{"formula": "Heusler Ni2LiGe", "xc": "r²SCAN", "plasma frequency [eV]": 6.5, "⟨v_F²⟩^(1/2) [×10⁶ m/s]": 0.55, "N(EF) for both spins [per eV per atom]": 0.59, "electron-phonon interaction constant λel-ph": 0.36, "transport electron-phonon coupling constant": 0.39, "energy below which phonons contribute 50% of the transport coupling constant λtr [meV]": 16}
{"formula": "InRh4MgSc2", "sg": "P4/mmm", "xc": "r²SCAN", "plasma frequency along the a axis [eV]": 4.3, "plasma energy along the c axis [eV]": 4.4}
{"formula": "Ti7HfN8", "sg": "Fm-3m", "xc": "r²SCAN", "plasma frequency [eV]": 7.0, "⟨v_F²⟩^(1/2) [×10⁶ m/s]": 0.67, "ω_log [meV]": 31, "coupling-weighted RMS phonon energy [meV]": 39, "λ⟨ω²⟩ [meV²]": 1200, "phonon energy at 50% of the integrated e-ph coupling strength λ [meV]": 28}
{"formula": "PdSr", "sg": "Cmcm", "xc": "r²SCAN", "plasma frequency [eV]": 1.9, "⟨v_F²⟩^(1/2) [×10⁶ m/s]": 0.39, "N(EF) for both spins [per eV per atom]": 0.26, "electron-phonon interaction constant λel-ph": 0.11, "transport electron-phonon coupling constant": 0.11, "energy below which phonons contribute 50% of the transport coupling constant λtr [meV]": 9.2}
{"formula": "V3C2", "sg": "R-3c", "xc": "r²SCAN", "plasma frequency [eV]": 3.7, "⟨v_F²⟩^(1/2) [×10⁶ m/s]": 0.27, "N(EF) for both spins [per eV per atom]": 0.73, "electron-phonon interaction constant λel-ph": 0.72, "transport electron-phonon coupling constant": 0.74, "energy below which phonons contribute 50% of the transport coupling constant λtr [meV]": 27}
{"formula": "Zn2Ba3Si4", "sg": "C2/m", "xc": "r²SCAN", "plasma frequency [eV]": 2.0, "⟨v_F²⟩^(1/2) [×10⁶ m/s]": 0.39, "N(EF) for both spins [per eV per atom]": 0.25, "electron-phonon interaction constant λel-ph": 0.28, "transport electron-phonon coupling constant": 0.30, "energy below which phonons contribute 50% of the transport coupling constant λtr [meV]": 17}
{"formula": "IrYSi3", "sg": "I4mm", "xc": "r²SCAN", "plasma frequency along the a axis [eV]": 4.2, "plasma energy along the c axis [eV]": 4.2}
{"formula": "Ag7Pt", "sg": "Fm-3m", "xc": "PBEsol+SOC", "plasma frequency [eV]": 6.0, "⟨v_F²⟩^(1/2) [×10⁶ m/s]": 1.00, "N(EF) for both spins [per eV per atom]": 0.22, "electron-phonon interaction constant λel-ph": 0.09, "transport electron-phonon coupling constant": 0.09, "energy below which phonons contribute 50% of the transport coupling constant λtr [meV]": 13}
{"formula": "HfY3N4", "sg": "Cmmm", "xc": "PBEsol+SOC", "plasma frequency [eV]": 4.9, "⟨v_F²⟩^(1/2) [×10⁶ m/s]": 0.91, "N(EF) for both spins [per eV per atom]": 0.15, "electron-phonon interaction constant λel-ph": 0.32, "transport electron-phonon coupling constant": 0.38, "energy below which phonons contribute 50% of the transport coupling constant λtr [meV]": 46}
{"formula": "rock-salt SnAs", "sg": "Fm-3m", "xc": "PBEsol+SOC", "plasma frequency [eV]": 8.9, "⟨v_F²⟩^(1/2) [×10⁶ m/s]": 1.48, "N(EF) for both spins [per eV per atom]": 0.32, "electron-phonon interaction constant λel-ph": 0.47, "transport electron-phonon coupling constant": 0.52, "energy below which phonons contribute 50% of the transport coupling constant λtr [meV]": 16, "experiment": "electron–phonon coupling constant = 0.7 (NaCl-type (rock salt), by McMillan's formula, heat capacity with McMillan formula)"}
{"formula": "SnPdTm", "sg": "P-62m", "xc": "r²SCAN", "plasma frequency along the a axis [eV]": 2.5, "plasma energy along the c axis [eV]": 4.5}
{"formula": "Ni4GeSi3", "sg": "P21/m", "xc": "GGA-PBEsol", "plasma frequency [eV]": 5.2, "⟨v_F²⟩^(1/2) [×10⁶ m/s]": 0.69, "ω_log [meV]": 22, "coupling-weighted RMS phonon energy [meV]": 27, "λ⟨ω²⟩ [meV²]": 150, "phonon energy at 50% of the integrated e-ph coupling strength λ [meV]": 22}
{"formula": "Pt2Ge", "sg": "I4/mmm", "xc": "PBEsol+SOC", "plasma frequency [eV]": 6.6, "⟨v_F²⟩^(1/2) [×10⁶ m/s]": 1.00, "ω_log [meV]": 8.6, "coupling-weighted RMS phonon energy [meV]": 13, "λ⟨ω²⟩ [meV²]": 48, "phonon energy at 50% of the integrated e-ph coupling strength λ [meV]": 7.9}
{"formula": "ZnPd2", "sg": "Pnma", "xc": "r²SCAN", "plasma frequency [eV]": 4.6, "⟨v_F²⟩^(1/2) [×10⁶ m/s]": 0.72, "N(EF) for both spins [per eV per atom]": 0.23, "electron-phonon interaction constant λel-ph": 0.12, "transport electron-phonon coupling constant": 0.12, "energy below which phonons contribute 50% of the transport coupling constant λtr [meV]": 13}
{"formula": "Pt2SnSi2", "sg": "P63/mmc", "xc": "r²SCAN", "plasma frequency [eV]": 6.1, "⟨v_F²⟩^(1/2) [×10⁶ m/s]": 0.98, "N(EF) for both spins [per eV per atom]": 0.26, "electron-phonon interaction constant λel-ph": 0.41, "transport electron-phonon coupling constant": 0.41, "energy below which phonons contribute 50% of the transport coupling constant λtr [meV]": 10}
{"formula": "Zn3PdBa4", "sg": "Pmm2", "xc": "r²SCAN", "plasma frequency along the a axis [eV]": 3.0, "plasma energy ħω_p in the b direction [eV]": 3.0, "plasma energy along the c axis [eV]": 1.4}